Calculated properties

Formula; Space group; Functional; Volume per atom [Å³ per atom]; observed
BaSe3; P-421m; r2SCAN; 29.0; volume = 28.15 Å³/atom (diffraction)